Simulation summary

When tetragonal Ni5Fe2Nb [I4/mmm] (at the lattice parameters of CrFe2Ni5) is calculated with DFT (r2SCAN) (remark: doubtful: it relaxed to a cell whose proportions differ from the given one's by over 8%), the density of states within about 0.2 eV of the Fermi energy is 0.661 states/eV per atom, the spin polarization near the Fermi level is -73.47 %, the G_Hill is 79.26 GPa, the Hill-averaged Young's modulus is 212.7 GPa, the second-order elastic constant C11 is 305.6 GPa and the second-order elastic constant C12 is 138.1 GPa.

We ran DFT (r2SCAN) on orthorhombic W5Mn [Cmmm] (AFM, alternating (001) planes) (remark: doubtful: it includes the strain energy of another functional's geometry) and found that its energy relative to the FM-initialized state is 187.3 meV per Mn atom.

We ran DFT (r2SCAN) on MoIr [Pnma] and found that its average volume per atom is 14.8 Å³ per atom. Experimentally, MoIr (Pmma) has a volume of 14.64 Å³/atom (diffraction).

When tetragonal Al2PAs [P-4m2] is calculated with RPA@r²SCAN, the energy relative to the I-42d ordering is 3.933 meV atom⁻¹.

We ran HSE12s on tetragonal Co2B (dicobalt boride) [I4/mcm] (ε_[110] = -0.5%, uniaxial) (remark: doubtful: it relaxed to a cell whose proportions differ from the given one's by over 8%) and found that its net spin moment is 1.37 μ_B/atom. Experimentally, unstrained Co2B (Al2Cu type, I4/mcm) has a saturation moment per atom of 0.507 μB (bulk magnetic measurements).

We ran DFT-PBEsol on hexagonal IrPtBa2Sb2 [P-6m2] and found that its second-order elastic constant C33 is 73.44 GPa, its second-order elastic constant C44 is 22.39 GPa, its polycrystalline Poisson's ratio ν (Hill average) is 0.354, its polycrystalline longitudinal elastic wave velocity v_l is 3.339 km s⁻¹, its shear sound speed (polycrystalline) is 1.589 km s⁻¹ and its Debye temperature from elastic constants is 174.1 K.

We ran DFT (r2SCAN) on tetragonal Mg3AuRh4 [I4_1/amd] (pressure: 2.5 GPa) and found that its lattice parameter along the a axis is 6.197 Å, its c-axis lattice parameter is 12.23 Å, its volumetric mass density is 9.635 g/cm3, its mean distance to the closest neighbouring atom is 2.647 Å, its shortest Au nearest-neighbour distance is 2.720 Å and its first-shell Au bond distance (max.) is 3.100 Å.

When trigonal PbSrK2Ge2O7 [P3] is calculated with WC, the theoretical energy gap is 3.33 eV.

When cubic Ni4RhTa [F-43m] is calculated with hybrid DFT (HSE06), the density of states within about 0.2 eV of the Fermi energy is 0.614 states/eV per atom, the G_Hill is 112.3 GPa, the Hill-averaged Young's modulus is 294.1 GPa, the second-order elastic constant C11 is 409.1 GPa, the second-order elastic constant C12 is 180.9 GPa and the second-order elastic constant C44 is 111.2 GPa.

We ran hybrid DFT (HSE06) on monoclinic Lu2C2N4O [C2/c] (under biaxial strain of -0.5% in the (001) plane) and found that its average volume per atom is 11.3 Å³ per atom.

When monoclinic WNb2ZrC4 [C2/m] is calculated with DFT-PBEsol, the heat of formation is -0.53 eV per atom.

We ran SCAN on orthorhombic PbMoV2 [Ama2] (remark: doubtful: it includes the strain energy of another functional's geometry) and found that its heat of formation is 0.17 eV per atom.

When orthorhombic FeCu5 [Cmmm] is calculated with PET-OMat-S (machine-learned potential), the lowest ω_opt(Γ) (< 0 if imaginary) is 150.5 1/cm.

We ran DFT-PBEsol on CsBH2F2 [P1] and found that its electron effective mass m* is 0.92 m₀.

When orthorhombic Ni2PtCo2Mn3 [Fmm2] is calculated with HSEsol (remark: doubtful: the run may have ended in a false, metastable or unconverged electronic or spin state), the density of states within about 0.4 eV of the Fermi energy is 0.328 states/eV per atom, the spin polarization near the Fermi level is -6.91 % and the largest local magnetic moment (spin contribution) is 3.989 Bohr magnetons.

When tetragonal NiCoPt4 [P4/nmm] (+4.5% shear, axes [110] and [001]) is calculated with EAM (force field), the strain energy E_s is 7.941 meV atom⁻¹ and the σ_shear is 4.157 GPa.